First-principles data

Compound	Symmetry	System	Functional	Volume [Å³/atom]	observed
Sc3Cd2In	P4/mmm	-	PBEsol	21.3	-
rhombohedral Mg2PbHg4S7	R3m	-	HSE06	26.2	-
Pb4CdSe2Te3	I4mm	-	PET-OMat-S (machine-learned potential)	32.1	-
ZnSe	-	initialized as B3 (zinc blende)	PBEsol	22.4	volume 22.55 Å³/atom (diffraction)
monoclinic Ni3Zn2PtCu9	Cm	-	PBEsol	11.6	-
monoclinic Li3VO4	P2/c	under uniaxial strain of -1% in the [010] direction	PET-MAD-S 1.6+D3(BJ) (machine-learned potential)	8.2	unstrained Li3VO4 (Pmn21): volume 10.65 Å³/atom (diffraction)
tetragonal Cu9ZnGa2	P4/mmm	-	LDA	11.6	-
Ni	-	under uniaxial strain of +0.75% in the [111] direction	MACE-MPA-0 (machine-learned potential)	11.0	unstrained Ni (Fm-3m): volume 10.94 Å³/atom (293 K, diffraction)
orthorhombic ordered Hf0.5Ti0.5VN2	Pmm2	under uniaxial strain of -0.8% in the [001] direction	GFN1-xTB (tight binding)	8.6	-
Co2C	Pbcn	-	SevenNet-l3i5 (machine-learned potential)	9.2	Co2C (Pnnm): volume 9.38 Å³/atom (diffraction)
rhombohedral In6AlP5Sb2	R3m	biaxially strained by +1.2% in the (0001) plane	MACE-MPA-0+D3(BJ) (machine-learned potential)	27.6	-
ZnGeO3 ilmenite	-	-	PET-OMAD-S+D3(BJ) (machine-learned potential)	9.7	-
rhombohedral Y3Pd2Sn7	R-3m	-	PBEsol	24.1	-
monoclinic ordered Sc0.75In0.25N	C2/c	biaxially strained by -1.5% in the (001) plane	MACE-MPA-0 (machine-learned potential)	11.5	-
MgZn4O5	Immm	+1% biaxial strain in the (001) plane	MACE-MPA-0+D3(BJ) (machine-learned potential)	10.0	-
Ta2WB6	R-3m	-	PBEsol	8.9	-